How well do first-principles methods describe RbHgSbSe3 (P21/c)?

Volume. Calculations give 30.5 Å³/atom with DFT (PBEsol), 30.84 Å³/atom with r²SCAN+rVV10, 30.45 Å³/atom with PET-OMAD-S (machine-learned potential), 32.4 Å³/atom with DFT (r2SCAN) and 33.23 Å³/atom with hybrid DFT (HSE06). Experiment gives 30.79 Å³/atom (diffraction).

Band gap. Calculations give 1.00 eV with DFT (PBEsol), 2.13 eV with HISS, 1.31 eV with r²SCAN+rVV10, 1.35 eV with DFT (r2SCAN), 1.79 eV with hybrid DFT (HSE06) and 1.19 eV with PBEsol+D3. Measurements give 1.7 eV (optical gap, roughly, at an unstated temperature, by diffuse reflectance).